Calculated properties

Compound, Symmetry, Case, Method, Remark, Result, lab value
Ba3SrNb2O9 (barium strontium niobium oxide), P-3m1, "Mo substitutional on Nb, 1 in 4", PBE0, -, calculated maximum gap around the Fermi energy 2.012 eV; calculated gap between the highest occupied and lowest unoccupied levels 1.890 eV; total spin moment m_s of the cell 1 Bohr magnetons; highest spin moment of any atom 0.786 Bohr magnetons, -
ZnGePAs, R3m, "(11-20) surface, 3.9 Å film", LDA, doubtful: it includes the strain energy of another functional's geometry, specific surface energy 0.7 J/m2, -
ordered Hf0.6Zr0.4S1.8Se0.2, Cm, -, PET-OMat-S+D3(BJ) (machine-learned potential), without LO-TO splitting, highest-frequency Γ mode without LO–TO splitting 338 cm⁻¹, -
ordered Hf0.6Zr0.4(001) surface, C2/m, 14.5 Å film, LDA, -, work function 3.3 eV, -
PdP2 (palladium phosphide), C2/c, -, PBE, -, enthalpy of formation -0.5 eV atom⁻¹, -
Hf-Mn compound HfMn2, P6_3/mmc, -, PBEsol, -, atomic volume 14 Å³/atom, volume = 14.79 Å³/atom (diffraction)
ordered Ge0.5SiSn0.5C(11-20) surface, P3m1, 3.5 Å film, PBEsol, -, ionization potential 4.7 eV, -
face-centered cubic Ag(111) surface, -, 7.2 Å film, PBE+D3(BJ), -, specific surface energy 1.4 J/m2, Ag (Fm-3m): mean surface energy = 1.14 J/m²